We ran DFT-PBEsol on Mn₂CoAl (F4̄3m) ((110) biaxial strain, ε = -3%) (remark: doubtful) and found that its net magnetic moment is 0.50 μB/atom. In the lab, unstrained Mn2CoAl (F-43m) shows a saturation moment per atom of 0.5 μB (polycrystal, 5 K, SQUID magnetometry).

When VS2 (P63/mmc) (on the lattice of NbS2) is calculated with HSE06+D3(BJ), the net magnetic moment is 0.34 μB/atom.

When ZrCo₂As₂ (I4/mmm) is calculated with DFT-HSE06, the net magnetic moment is 0.34 μB/atom.

We ran DFT-r2SCAN on TaVTi₄Ga₂ (I4/mmm) ((001) biaxial strain, ε = +1%) and found that its net magnetic moment is 0.31 μB/atom.

We ran HSE12 on Ni2Co3 (I4/mmm) and found that its net magnetic moment is 1.47 μB/atom. In experiments on Co0.6Ni0.4 (alloy, Fm-3m), the saturation moment per atom is 1.33 μB.

When CaMnSiCO₆ (R3) is calculated with DFT-PBEsol, the net magnetic moment is 0.50 μB/atom.

We ran DFT-r2SCAN on TiWS2Te2 (P-6m2) (+1% uniaxial strain along [11-20]) (remark: doubtful: the cells may be in different spin or electronic states, so their differences needn't come from the stated change) and found that its net magnetic moment is 0.02 μB/atom.

We ran DFT-r2SCAN on MnFe2Si (Fm-3m) (-1.6% biaxial strain in the (110) plane) and found that its net magnetic moment is 0.75 μB/atom. Experimentally, unstrained MnFe2Si (Fm-3m) has a saturation moment per atom of 0.4625 μB (2 K, spontaneous magnetization).

When Sr2ScRuO6 (Fm-3m) is calculated with DFT (LDA) (remark: not the ground state), the net magnetic moment is 0.14 μB/atom.

We ran LAK on TiCrNiAl (F4̄3m) (uniaxial [001] strain of -1.2%) and found that its net magnetic moment is 1.26 μB/atom.

We ran HISS on Co₃Ni₅ (P2/m) (remark: doubtful: the cell isn't fully relaxed) and found that its net magnetic moment is 1.28 μB/atom.

We ran DFT (LDA) on FeNi2Te3 (R-3c) and found that its net magnetic moment is 0.31 μB/atom.